DFT results

Within HSE06 hybrid DFT, the (100) surface of Ba3Pd2Ga2 (space group Immm) (4.3 Å film) is found to have an average DOS within approximately ±0.2 eV of the Fermi level of 0.534 states/eV per atom. the PdNiIn3 (10-10) surface (space group P-3m1) (3.8 Å film) was studied in r2SCAN meta-GGA, where its work function equals 4.28 eV. A substitutional silver impurity at the copper site (Ag(Cu)) in Ti2FePt2CuAl2 (space group P-4m2) (1 in 4) was studied in GGA-PBEsol, where its average DOS within approximately ±0.4 eV of the Fermi level equals 0.536 states/eV per atom, its spin polarization near EF equals 18.47 %, its total spin moment ms of the cell equals 6.058 Bohr magnetons and its maximum site-projected spin moment equals 1.575 Bohr magnetons. Within HSE06 hybrid DFT, a substitutional molybdenum impurity at the tantalum site (Mo(Ta)) in TaNi (space group P4/nmm) (1 in 16) is found to have an average DOS within approximately ±0.4 eV of the Fermi level of 0.415 states/eV per atom. the CrSi (001) surface (space group P4/nmm) (10.3 Å film) was studied in DFT-LDA (remark: doubtful: it includes the strain energy of another functional's geometry), where its γ_surf equals 4.34 J/m². Experimentally, CaGeO3 (P-1) has a formation enthalpy of -1280 kJ/mol (298 K, thermochemical tables). CaGeO3 perovskite (space group Pnma) was studied in r²SCAN+rVV10, where its ΔHf equals -2.55 eV atom⁻¹. Within mTASK, a substitutional tungsten impurity at the vanadium site (W(V)) in wolframite-type InVO4 (space group P2/c) (1 in 4) is found to have a total spin moment ms of the cell of 1 Bohr magnetons and a maximum site-projected spin moment of 0.615 Bohr magnetons. A substitutional antimony impurity at the sulfur site (Sb(S)) (site 1 of 2) in HgZn5S4Te2 (space group R3) (1 in 8) was studied in SG4 (remark: doubtful: it includes the strain energy of another functional's geometry), where its substitution energy equals 2.18 eV. Within r2SCAN meta-GGA, a substitutional phosphorus impurity at the sulfur site (P(S)) (next to 1 Ag and 3 In) in AgInS2 (space group Pmn2_1) (1 in 16) is found to have a lattice constant a of 4.089 Å, a lattice constant b of 8.317 Å, a c lattice constant of 5.851 Å, a mean distance between the dopant and its 4 nearest neighbours of 2.492 Å and a per-atom volume change ΔV/V0 of -0.346 %. BaAgCuAs2 (space group P4/nmm) was studied in HSE06 hybrid DFT, where its calculated energy gap equals 0.00 eV. Within vdW-DF2, a substitutional tin impurity at the antimony site (Sn(Sb)) (site 1 of 4) in In3Ga2PSb4 (space group Imm2) (1 in 12) is found to have an average DOS within approximately ±0.4 eV of the Fermi level of 0.198 states/eV per atom. layered perovskite Sr2RuO4 was studied in HSE06 hybrid DFT, where its average DOS within approximately ±0.4 eV of the Fermi level equals 0.368 states/eV per atom. A substitutional palladium impurity at the zirconium site (Pd(Zr)) in ZrNi2Si2 (space group I4/mmm) (1 in 5) was studied in r2SCAN meta-GGA, where its substitution energy equals 3.15 eV. CrMoPt2Pd2 (space group Pmm2) was studied in GGA-PBEsol, where its ρ equals 14.70 g/cm³, its nearest-neighbor distance averaged over all atoms equals 2.663 Å, its lattice constant a equals 2.708 Å, its lattice constant b equals 3.852 Å, its c lattice constant equals 16.26 Å and its average distance between Cr and its 12 nearest neighbours equals 2.694 Å. Within PET-OMat-S (machine-learned potential), YMn2B2 (space group I4/mmm) is found to have a Hill-averaged shear modulus GH of 86.33 GPa, an isotropic Young's modulus in the Voigt–Reuss–Hill (VRH) scheme of 192.7 GPa, an elastic modulus C11 of 181.7 GPa, an elastic modulus C12 of 59.45 GPa, an elastic modulus C13 of 42.38 GPa and an elastic modulus C33 of 120.3 GPa. Within HSE06 hybrid DFT, neutral antisite magnesium on the zinc sublattice (Mg(Zn)) (site 2 of 3) in MgCd2Zn3S6 (space group P3m1) (48-atom cell) is found to have a calculated maximum bandgap in the neighbourhood of the Fermi energy of 2.606 eV and a calculated HOMO-LUMO gap of 2.606 eV. The (010) surface of CdHg4SeTe4 (space group Imm2) (9.1 Å film) was studied in r2SCAN meta-GGA, where its VBM depth below vacuum equals 5.25 eV. The (110) surface of half-Heusler ZrIrAs (space group F-43m) (17.2 Å film) was studied in HSE12s, where its VBM depth below vacuum equals 4.03 eV. Within SevenNet-0 (machine-learned potential), a substitutional gallium impurity at the mercury site (Ga(Hg)) in CsCl-type CaHg (space group Pm-3m) (1 in 16) is found to have a substitution energy of 0.20 eV. A (110) slab of Pd8Te (about 12 Å thick, with Ni for the outermost Pd) was studied in HSE06 hybrid DFT, where its calculated energy gap equals 0.00 eV. A (001) film of LaZn2In (about 8 Å thick (on the ordered crystal's own axes)) was studied in GGA-PBEsol, where its work function equals 3.60 eV. Within MACE-MPA-0 (machine-learned potential), K5AuO2Te (space group P4/mmm) is found to have an elastic modulus C44 of 8.50 GPa, a polycrystalline Poisson's ratio ν (Hill average) of 0.283, an aggregate compressional wave velocity VP of 3.442 km s⁻¹, a polycrystalline transverse sound velocity of 1.893 km s⁻¹ and an elastic-constant Debye temperature TD of 200.6 K. Within HSEsol, TiAl (space group P3m1) is found to have an average DOS within approximately ±0.4 eV of the Fermi level of 0.645 states/eV per atom. Within Stillinger-Weber (force field), a sheet of Mo4Te5Se2S is found to have an enthalpy of mixing from the two-dimensional end members Mo2SeS3 and Mo2Te3Se of the same structure type of 17.48 meV atom⁻¹. the La6NO5 (010) surface (space group C2/m) (10.9 Å film) was studied in r2SCAN meta-GGA, where its average DOS within approximately ±0.2 eV of the Fermi level equals 0.634 states/eV per atom. Within HISS, the (010) surface of Fe2AgS3 (space group P21/c) (9.2 Å film) is found to have a maximum site-projected spin moment of 3.316 Bohr magnetons. Within HISS, a sheet of GaSF (space group R3m) (3 layers) is found to have a calculated energy gap of 0.00 eV. Within GGA-PBEsol, Pd6AuZn2 (space group Fmmm) is found to have a V/N of 14.5 Å³/atom. Within HISS, LaYO4 (space group Cm) (remark: doubtful: the k-points may have missed a band edge, or a crossing of bands) is found to have a calculated energy gap of 6.54 eV. Within rev-vdW-DF2, GeBi2Se4 (space group R3m) is found to have a calculated lowest direct band-gap energy E_dir of 0.361 eV. Within GAM, Nb substituting for Ca in CaF2 (space group Fm-3m) (1 in 8) is found to have a total spin moment ms of the cell of 1 Bohr magnetons and a maximum site-projected spin moment of 0.781 Bohr magnetons. the FePd3Cu (001) surface (space group Cmcm) (3.9 Å film) was studied in EAM (force field), where its γ_surf equals 1.70 J/m².